DFT results

crystal; symmetry; system; observed; theory; remark; result
Li2CdGeS4; Fmm2; -; -; DFT-PBEsol; doubtful: it relaxed to a cell whose proportions differ from the given one's by over 8%; me* 0.25 m_e
Nb10Ga6C; P-31m; Sn substituting for Ga, 1 in 12; -; DFT-PBEsol; -; mean density of states in a window of roughly ±0.4 eV centred on EF 0.530 states/eV per atom
Ir₄Ag₂Rh; Cmcm; -; -; DFT-r2SCAN; -; "density 17.20 g/cc; mean NN distance 2.675 Å; cell length a 3.872 Å; b 27.95 Å; length of lattice vector c 3.881 Å; Rh–neighbour distance averaged over the 12 closest atoms 2.791 Å"
Au₂AsPO₈; C2; -; -; DFT-r2SCAN; -; ΔHf -1.15 eV per atom
Cs2AgInCl6; I4/mmm; S substituting for Cl, 1 in 18; -; PET-OMat-S (machine-learned potential); -; substitution energy 2.80 eV
Na₃BrI₂; Immm; V_Na (q = 0) (site 2 of 2), periodic cell with 30 atoms; -; M11; -; "calculated largest spacing between adjacent energy levels near the Fermi level 5.824 eV; largest atomic spin magnetic moment 0.202 Bohr magnetons"
MnCoPt₆; P4/mmm; Co_Pt (q = 0) (next to 4 Co and 8 Pt), periodic cell with 32 atoms; -; r2SCAN+rVV10; not the ground state; "mean density of states in a window of roughly ±0.4 eV centred on EF 0.705 states/eV per atom; degree of spin polarisation around EF -6.19 %; largest atomic spin magnetic moment 4.171 Bohr magnetons"
FeCo₅Pt₄; Amm2; -; -; DFT-PBEsol; -; average volume per atom 12.7 Å³/atom
Ta₂AuAl; -; slab cut parallel to the (110) plane, approx. thickness 8 Å, In instead of the outermost Al; -; DFT-r2SCAN; -; work function Φ 4.50 eV
MgHfN2; Fdd2; -; -; DFT-HSE06; -; median energy of optical transitions 7.900 eV
Hf₂Pt₂InSb; I4̄2d; -; -; PET-OMat-S+D3(BJ) (machine-learned potential); -; incompressibility 149 GPa
In₃SeF₇; -; Br_F (site 1 of 3) in a sheet, 1 of 21 replaced; -; DFT (LDA); doubtful; E_vac − E_VBM 7.74 eV
ordered In₀.₂₅Ga₀.₇₅Te₀.₂₅Se₀.₇₅; Cm; -; -; HSE06+D3; -; "cell length a 17.17 Å; b 3.892 Å; length of lattice vector c 6.752 Å; density 5.112 g/cc; mean NN distance 2.515 Å; β angle of the conventional unit cell 97.64 degrees"
LaYO2Te; I4mm; -; -; HSEsol; -; "calculated largest spacing between adjacent energy levels near the Fermi level 2.243 eV; calculated electronic gap between occupied and empty levels 2.243 eV"
ZnMoO₄ (zinc molybdate); P2₁/c; -; ZnMoO4 (P-1): volume = 14.27 Å³/atom (diffraction); DFT-HSE06; -; average volume per atom 26.3 Å³/atom
ordered HfAs₀.₅P₀.₅; R3̄m; -; -; DFT-r2SCAN; -; mean density of states in a window of roughly ±0.4 eV centred on EF 0.391 states/eV per atom
InAg₈Te₆; P1; middle dopant–dopant configuration; -; DFT-r2SCAN; doubtful: the cells may differ in a second way, such as a distortion that only some of them made, so their differences needn't come from the stated change; pair interaction energy (negative = attractive) -0.724 eV
YZnNiGe₂; I4̄m2; (1 0 0) surface, 6.0 Å thick film; -; BEEF-vdW; doubtful: it includes the strain energy of another functional's geometry; γ_surf 1.25 J/m²
D022 tantalum trialuminide; I4/mmm; -; volume = 15.75 Å³/atom (293 K, diffraction); EAM (force field); -; average volume per atom 16.8 Å³/atom
TaWN; P4/nmm; (1 0 0) surface, 4.6 Å thick film; -; DFT-PBEsol; -; mean density of states in a window of roughly ±0.2 eV centred on EF 0.652 states/eV per atom
Hf2ZrVSe8; P2/m; neutral Hf vacancy (site 1 of 2), 24-atom cell, from the pure elements; -; PET-OMat-S (machine-learned potential); doubtful: it includes the strain energy of another functional's geometry; E_f 5.75 eV
RhPt₅; Cmmm; (1 0 0) surface, 5.8 Å thick film; -; DFT-PBEsol; doubtful; mean density of states in a window of roughly ±0.2 eV centred on EF 1.874 states/eV per atom
AlB2-type hafnium diboride; P6/mmm; (101̄1) surface, 6.4 Å thick film; -; DFT-HSE06; -; mean density of states in a window of roughly ±0.2 eV centred on EF 0.219 states/eV per atom
Pd₇Al₃; C2/m; -; -; DFT-PBEsol; -; lowest q = 0 optical phonon frequency ν_opt (minus sign if imaginary) 87.25 cm⁻¹
ordered In₀.₅Ga₀.₅P₀.₂₅Sb₀.₇₅; R3̄m; Ga_Sb (q = 0) (next to 6 Ga), 32-atom simulation cell, with respect to the elemental phases; -; DFT-PBEsol; doubtful; E_f 0.14 eV
NbReS₄; P1̄; -; NbReS4 (alloy, P-6m2): optical gap = 1.03 eV (1 layer, FTIR absorption onset); MVS; -; calculated band-gap energy 0.00 eV
VIr₇; Fm3̄m; Oᵢ (q = 0), 32-atom cell, Ir-rich growth conditions; -; DFT-r2SCAN; doubtful; E_f 0.65 eV
HfFe6Ga6; Immm; neutral Ga vacancy (site 1 of 3), 26-atom cell, from the pure elements; -; DFT-PBEsol; -; E_f 2.03 eV
FePdP; P4/nmm; (1 0 0) surface, 10.8 Å thick film; -; DFT-HSE06; -; work function Φ 4.89 eV
Ti₃Mo₁₃; Amm2; -; -; DFT-r2SCAN; -; "cell length a 6.296 Å; b 8.893 Å; length of lattice vector c 8.918 Å"
Ta₂WCo₉; P3̄m1; -; -; DFT-HSE06; -; mean density of states in a window of roughly ±0.4 eV centred on EF 0.478 states/eV per atom
ScAuIn; P6̄m2; (112̄0) surface, 4.7 Å thick film; -; r2SCAN+SOC; doubtful; mean density of states in a window of roughly ±0.2 eV centred on EF 1.166 states/eV per atom